Calculated properties

[HSE] Co3CuNi4 in Cm, -1.5% biaxial strain in the (001) plane: calculated band gap = 0.00 eV
[TASK] monoclinic BiGaNa in C2/m, under +1.2% shear between [100] and [010]: DOS within ~0.2 eV of EF = 0.022 states/eV per atom
[GGA-PBEsol] tetragonal FeRuBa2O6 in P4/mmm, P4/mmm ordering, 33% unlike pairs: DOS within ~0.4 eV of EF = 0.505 states/eV per atom, spin polarization around the Fermi energy = -0.60 %, maximum site-projected spin moment = 3.166 μ_B
[HISS] cubic Ni2La2O7 in Fd-3m: average volume per atom = 11.8 Å³/atom
[PET-OMat-S (machine-learned potential)] tetragonal AlAu6Co in P4/mmm (remark: not the ground state): G_VRH = 18.14 GPa, isotropic Young's modulus in the Voigt–Reuss–Hill (VRH) scheme = 52.02 GPa, C11 = 148.6 GPa, C12 = 119.5 GPa, C13 = 124.2 GPa, C33 = 141.6 GPa
[r2SCAN+rVV10] SiSb4Se7 in P-3m1: crystal density = 5.707 g/cm3, average nearest-neighbour interatomic distance = 2.792 Å, lattice parameter a = 3.994 Å, c = 22.49 Å, average distance from the Sb site to its 6 nearest neighbors = 2.889 Å
[LDA] orthorhombic Cu3AuSr4 in Pmm2, at the lattice parameters of Ca4AuCu3: DOS within ~0.2 eV of EF = 0.543 states/eV per atom
[SevenNet-0 (machine-learned potential)] rhombohedral Ac2SeH4 in R-3m: average volume per atom = 17.8 Å³/atom
[MS2] trigonal Sn2NbS2Se4 in P3m1, ε_biax = +2.4% in the (0001) plane, all other strains zero: DOS within ~0.2 eV of EF = 0.636 states/eV per atom
[r²SCAN] Pt2NiZn in Pmmm, spins alternating (010) planes: magnetization M = 0.00 Bohr magnetons per atom
[r²SCAN] Sc3BiTe5Se in P21/m: me* = 0.72 m₀
[GGA-PBEsol] orthorhombic Pt5Co2Fe in Imma: DOS within ~0.4 eV of EF = 1.084 states/eV per atom, spin polarization around the Fermi energy = -41.66 %, maximum site-projected spin moment = 3.072 μ_B, energy relative to the ordered Cmmm structure = -12.88 meV per atom
[HSE] Sc3SnO in Pm-3m: formation energy = -1.52 eV per atom
[MGGAC] C22H15Cl2O6P in P1 (remark: doubtful): harmonic average of the effective mass of holes over crystal directions = 4.965 m₀
[HSE] As2SO5 in Cm, at 5 GPa: lattice parameter a = 6.659 Å, b-axis lattice constant = 5.379 Å, c = 6.152 Å, crystal density = 4.218 g/cm3, average nearest-neighbour interatomic distance = 1.638 Å, mean distance between the As site and its first-shell neighbors = 2.240 Å
[PET-MAD-S 1.6+D3(BJ) (machine-learned potential)] monoclinic WZnO4 in P2/c, (010)-plane biaxial strain: +1%: average volume per atom = 10.9 Å³/atom; vs measured: unstrained WZnO4 (P2/c): volume 11.07 Å³/atom (293 K, diffraction)
[MACE-MPA-0 (machine-learned potential)] Ti4Mn3Fe in I4/mmm, I4/mmm order with 42% unlike pairs: energy relative to the ordered P4/mmm structure = -14.64 meV per atom
[vdW-DF3-opt1] Mo2Re2S7Se in P3m1, at 1 GPa: calculated band gap = 0.00 eV
[HSE] tetragonal GaFeV in I4mm: DOS within ~0.2 eV of EF = 0.281 states/eV per atom, Fermi velocity averaged over the Fermi surface = 3.149 10⁵ m/s, G_VRH = 74.11 GPa, isotropic Young's modulus in the Voigt–Reuss–Hill (VRH) scheme = 198.6 GPa, C11 = 370.9 GPa, C12 = 114.7 GPa
[HSEsol] Ru2CoSi in F-43m: magnetization M = 1.17 Bohr magnetons per atom
[WC] tetragonal TaScN2O in P4mm, external pressure of 10 GPa: me* = 0.27 m₀
[LDA] orthorhombic ordered SnMgTe0.75Se1.25 in Cmm2: harmonic average of the effective mass of holes over crystal directions = 0.236 m₀
[r2SCAN+D3(BJ)] C2N2Te3 in Pnma: me* = 0.64 m₀
[PET-OMat-S (machine-learned potential)] MgScSn6 in P4/mmm: formation energy = -0.17 eV per atom
[MACE-MPA-0 (machine-learned potential)] Sr8AuN4 in R-3m: lowest optical-branch frequency at the BZ center (negative for an imaginary mode) = 48.26 cm⁻¹
[LDA] tetragonal InPt6Co in P4/mmm (remark: not the ground state): average volume per atom = 14.7 Å³/atom
[r²SCAN] tetragonal Pt2MoCrTi4 in P4/mmm: ν_VRH = 0.362, longitudinal sound velocity vl (polycrystalline) = 5.222 km/s, shear sound speed (polycrystalline) = 2.426 km/s, elastic Debye temperature θD = 329.2 K
[HISS] rhombohedral PdCo2Fe5 in R3m: DOS within ~0.2 eV of EF = 0.308 states/eV per atom, spin polarization around the Fermi energy = -34.21 %, maximum site-projected spin moment = 3.338 μ_B
[r²SCAN] orthorhombic AlIr6Mg5 in Immm: DOS within ~0.4 eV of EF = 0.645 states/eV per atom, G_VRH = 85.98 GPa, isotropic Young's modulus in the Voigt–Reuss–Hill (VRH) scheme = 220.6 GPa, ν_VRH = 0.283, longitudinal sound velocity vl (polycrystalline) = 4.776 km/s, shear sound speed (polycrystalline) = 2.629 km/s
[HSE06+BSE] alpha-quartz GeO2, -2% axial strain in the [0001] direction: ground-state direct-exciton binding energy = 0.812 eV, refractive index n at 589 nm with electron-hole interaction = 1.801; vs measured: unstrained GeO2 (crystalline, 4-coordinated Ge, P3121): refractive index 1.708 (at 589 nm, mean over crystal directions if anisotropic)
[HSE] hexagonal HgAuLa2Si2 in P-6m2: DOS within ~0.2 eV of EF = 0.506 states/eV per atom
[TM] monoclinic Sc3S4 in C2/m: DOS within ~0.2 eV of EF = 0.302 states/eV per atom